Computed values

| crystal | symmetry | system | functional | remark | result | experiment |
|---|---|---|---|---|---|---|
| HfTi2Ru3Al6 | Imm2 | - | MS2 | doubtful: it includes the strain energy of another functional's geometry | enthalpy of formation -0.53 eV per atom | - |
| Hg2Zn2STe2Se | Pm | - | r2SCAN | without LO-TO splitting | highest Γ-point phonon frequency 273 cm^-1 | - |
| Ag3Sb | Pmmn | - | r2SCAN | - | volume per atom 19.5 Å^3/atom | volume = 19.03 Å³/atom (diffraction) |
| BeCN2 | I-4m2 | +2% uniaxial strain along [001], other dimensions held | PET-OMat-S (machine-learned potential) | - | lowest q = 0 optical phonon frequency ν_opt (minus sign if imaginary) 350.1 cm^-1 | - |
| ordered Hf0.75Zr0.25Se2 | P-3m1 | under an applied pressure of 2 GPa | PBE0-1/3 | - | calculated minimum direct energy gap 2.780 eV | - |
| ZrGe2C3 | Imm2 | - | PBEsol | doubtful | ⟨ε_∞⟩ 12.06; directionally averaged lattice thermal conductivity κ_L at 300 K 44.98 W m⁻¹ K⁻¹; κ_l,avg (300 K, no isotope scattering) 59.07 W m⁻¹ K⁻¹; mean long-wavelength refractive index 3.472 | - |
| Ga2Al2N3As | Cmm2 | - | HISS | - | volume per atom 13.1 Å^3/atom | - |
| CaAuLi | Imm2 | under an applied pressure of 6 GPa | HSE06 | - | volume per atom 19.9 Å^3/atom | - |